Computed values

| Crystal | Symmetry | System | experiment | Method | Mean atomic volume [Å3/atom] |
|---|---|---|---|---|---|
| PtNiGeSi | Pmn2₁ | - | - | GGA-PBEsol | 14.1 |
| chalcopyrite AgTlSe₂ | - | -1.5% (100) biaxial strain | unstrained AgTlSe2 (P-31m): volume 28.01 Å³/atom (diffraction) | GGA-PBEsol | 28.2 |
| Mn₂Fe₂HfZrSi₄ | C222 | - | - | HSE | 14.9 |
| Ga₄Al₃P₃Sb₄ | R3m | - | - | r²SCAN | 25.2 |
| Ba₆Na₂CdIn₃ | Immm | - | - | GGA-PBEsol | 38.1 |
| Cr2Sn3Ge | Amm2 | - | - | PET-OMat-S (machine-learned potential) | 17.7 |
| Nb₃MoW | Cmcm | - | - | r²SCAN | 17.0 |
| Fe₂As₂O₇ | C2/m | - | - | GGA-PBEsol | 11.9 |
| ScNiAs | F4̄3m | -1.5% (001) biaxial strain | - | r²SCAN | 15.9 |
| Ga₄PAs₂Sb | P4̄m2 | - | - | GGA-PBEsol | 23.4 |
| ordered ZnSe₀.₅Te₀.₅ | P4/mmm | - | - | GGA-PBEsol | 20.6 |
| NiPSe | P3m1 | - | - | r2SCAN+rVV10 | 16.1 |
| LiFeZr₂O₆ | R3 | - | - | OFR2 | 11.4 |
| Ta₃Mo | Cmmm | - | - | PET-OMAD-S (machine-learned potential) | 17.0 |
| Ta₂Co | I4/mcm | -1% (001) biaxial strain | unstrained Ta2Co (I4/mcm): volume 15.49 Å³/atom (diffraction) | r²SCAN | 15.1 |
| ordered Cd₀.₇₅Mg₀.₂₅Se | I4̄2m | - | - | GGA-PBEsol | 27.6 |
| Li2MgZnAs2 | P-4m2 | - | - | HSE | 18.5 |
| ScTiAuGa | P4mm | - | - | GGA-PBEsol | 17.0 |
| ordered In₀.₆Ga₀.₄As | R3m | - | - | r²SCAN | 26.2 |
| Au₃SF₂ | Immm | ε_[100] = +1.6%, uniaxial | - | r2SCAN+D3(BJ) | 16.7 |
| wurtzite ZnS | P63mc | +2% biaxial strain in the (10-10) plane | unstrained ZnS (P63mc): volume 19.81 Å³/atom (diffraction) | Stillinger-Weber (force field) | 20.1 |
| CdMn₂SnO₆ | R3 | - | - | GGA-PBEsol | 11.2 |
| platinum(II) sulfide | P4₂/m | ε_[110] = -4.5%, uniaxial | unstrained PtS (P42/mmc): volume 18.36 Å³/atom (diffraction) | GGA-PBEsol | 16.6 |
| BaCuSeF | P4/nmm | - | - | GGA-PBEsol | 19.7 |
| K₂FCl | R3̄m | - | - | HSE | 25.1 |
| rutile magnesium fluoride | P4₂/mnm | - | volume 10.87 Å³/atom (diffraction) | optB88-vdW | 11.2 |
| KF₂ | R3̄m | - | - | GGA-PBEsol | 20.8 |
| cotunnite HfO2 | Pnma | -1.2% biaxial strain in the (001) plane | unstrained HfO2 (P21/c): volume 11.53 Å³/atom (diffraction) | MS-B86bl | 9.8 |
| Ti₂Cu | Fmmm | - | - | MACE-MPA-0 (machine-learned potential) | 15.3 |
| PdAu₂InSb₂ | P4̄m2 | - | - | PET-OMat-S (machine-learned potential) | 23.7 |
| zinc-blende cobalt mononitride | - | 6 GPa | - | HISS | 8.9 |
| GeSi4C4Sn | P3m1 | - | - | PET-OMat-S (machine-learned potential) | 13.4 |